{"formula": "orthorhombic GdNi", "sg": "Cmcm", "observed": "saturation moment per atom = 3.7 μB (bulk magnetization)", "xc": "LDA", "remark": "in its own antiferromagnetic order", "net magnetization [Bohr magnetons per atom]": 0.00}
{"formula": "o-Ni₄B₃", "observed": "a = 11.954, b = 2.982, c = 6.568 Å (diffraction, on the paper's own axes)", "xc": "r2SCAN+D3", "unit-cell edge length a [angstrom]": 11.782, "unit-cell parameter b [angstrom]": 2.968, "cell parameter along the c axis [angstrom]": 6.483}
{"formula": "CoTiO3", "sg": "R-3", "xc": "optB86b-vdW", "remark": "the same as without the splitting, since it is a metal in optB86b-vdW", "maximum Gamma-point phonon wavenumber with the LO-TO correction [cm⁻¹]": 646}
{"formula": "orthorhombic NaIn(TeO₃)₂", "sg": "Pbca", "xc": "MS2", "ΔEf [eV/atom]": -1.38}